Experiment gives YTaO4 (P2/c) a Young's modulus of 182 GPa (film, nanoindentation). At the MACE-MPA-0 (machine-learned potential) level, YTaO$_{4}$ (space group P2$_{1}$) shows a polycrystalline shear modulus in the Voigt-Reuss-Hill approximation of 76.67 GPa, a Hill-averaged Young's modulus of 197.9 GPa, a highest Γ-point phonon frequency of the simulation cell of 761.5 cm⁻¹, a ν (Hill average) of 0.290, an isotropic aggregate V$_{P}$ of 5.879 km/s and a transverse acoustic velocity v$_{T}$ in polycrystalline form of 3.195 km/s.
At the GGA-PBEsol level, Pb$_{2}$HfZrO$_{6}$ (space group P4/mmm) shows a polycrystalline shear modulus in the Voigt-Reuss-Hill approximation of 87.46 GPa, a Hill-averaged Young's modulus of 225.0 GPa, a second-order elastic constant C$_{11}$ of 286.5 GPa, a second-order elastic constant C$_{12}$ of 148.4 GPa, a second-order elastic constant C$_{13}$ of 92.23 GPa and a second-order elastic constant C$_{33}$ of 342.7 GPa.
At the revPBE+D3(BJ) level, In$_{4}$Sb$_{3}$P (space group P-43m) (remark: doubtful) shows a polycrystalline shear modulus in the Voigt-Reuss-Hill approximation of 16.49 GPa, a Hill-averaged Young's modulus of 44.34 GPa, a highest Γ-point phonon frequency of the simulation cell of 281.9 cm⁻¹, a ν (Hill average) of 0.345, an empirically estimated Vickers hardness of 2.489 GPa and an isotropic aggregate V$_{P}$ of 3.567 km/s.
At the GGA-PBE level, Ge3Si5 (space group Pm) shows a polycrystalline shear modulus in the Voigt-Reuss-Hill approximation of 57.81 GPa and a Hill-averaged Young's modulus of 139.1 GPa.